PBE0 predicts that Sr2ScTaO6 in C2/c (+1% biaxial strain in the (001) plane) has a calculated band gap of 5.81 eV. RPBE predicts that bismuth oxyselenide in I4/mmm ((110) in-plane biaxial strain of +1.6%, no out-of-plane cell relaxation) has an E(ε) − E(0) of 4.807 meV atom⁻¹ and a mean in-plane stress (negative in compression) of 2.252 GPa. rigid-ion Morse (force field) predicts that titanium orthosilicate in P2 (remark: without LO-TO splitting) has a highest phonon wavenumber at q = 0 (without LO–TO splitting) of 1028 cm-1. mBJ gives Mg2ZnO3 in P3m1 a calculated band gap of 3.79 eV. GGA-PBE gives calcium ferrite in P-1 (remark: not the ground state) a magnetic moment per atom of 0.02 μB/atom. GGA-PBE predicts that W3MoB8 in P3m1 (-1.6% uniaxial strain along [0001]) has a lattice constant a of 3.030 angstrom, a unit cell dimension c of 13.82 angstrom, a density ρ of 11.09 g/cc, an average nearest-neighbour interatomic distance of 1.939 angstrom, a shortest W–neighbor distance in the first coordination shell of 2.199 angstrom and a longest W bond length in the first coordination shell of 2.359 angstrom. GW (G₀W₀@PBE) predicts that ordered Ge0.25Si0.75O2 in P2/m (-3.6% uniaxial deformation along [100]) has a calculated min. direct gap of 6.199 eV. TASK predicts that Sn3Ge4SeTe6 in Cm has a reciprocal of the direction-averaged inverse hole effective mass of 0.201 mₑ. PET-MAD-S 1.6 (machine-learned potential) gives LiCaInF6 in P-31c an elastic constant C44 of 44.29 GPa, a Poisson's ratio (Hill) of 0.302, a longitudinal sound velocity v_l (polycrystalline) of 5.096 km/s, an aggregate shear-wave velocity V_S of 2.714 km/s and a Debye temperature (elastic) of 381.7 K. mBJ predicts that CsRbPb2I6 in P4/mmm has a calculated band gap of 1.79 eV. r²SCAN predicts that cubic KTO (-1.5% uniaxial deformation along [111]) has a calculated min. direct gap of 3.182 eV. Measurements on unstrained KTaO3 (Pm-3m) find a smallest direct gap of 4.35 eV (single crystal, spectroscopic ellipsometry). MACE-MPA-0 (machine-learned potential) predicts that TaNbN in P4/nmm has an E_f of -0.74 eV atom⁻¹.